DFT results

Compound, Space group, System, Theory, Result, experiment
HfSiSe, P4/nmm, "neutral Se vacancy, under -1% of biaxial strain in the (001) plane, 24-atom cell", PBEsol, computed E_LUMO − E_HOMO 0.000 eV, -
In2GaP3(1 0 0) surface, No. 119, film thickness 8.2 Å, HSE06@PBE, electron affinity χ 3.7 eV, -
zinc blende InAs, No. 216, -, GFN1-xTB (tight binding), bulk modulus B 53 GPa, bulk modulus 57.9 GPa (from measured elastic constants)
In5P4As, Imm2, "(100) surface, 8.5 Å film", PBE, ⟨d_NN⟩ 2.561 angstrom; film thickness (nucleus to nucleus) 7.148 angstrom; minimum distance between any two atoms 2.541 angstrom, -
ordered In0.5Ga0.5P, No. 166, "point defect O_{P}, on 1 of 14 sublattice sites", PBE, average DOS within approximately ±0.4 eV of the Fermi level 0.398 states/eV per atom, -
alpha-PbO2-type GeO2, Pbcn, -, PBEsol, average electronic part of the relative permittivity 4.529, GeO2 (P42/mnm): electronic permittivity 4.4 (along c)
HgCdSeTe(11-20) surface, No. 160, film thickness 4.6 Å, PBE+D3, ionization potential (IP) 5.3 eV, -
HfO2, -, "(001)-oriented film, t ≈ 8 Å, outermost Hf atoms replaced with V", LDA, electron affinity χ 4.4 eV, -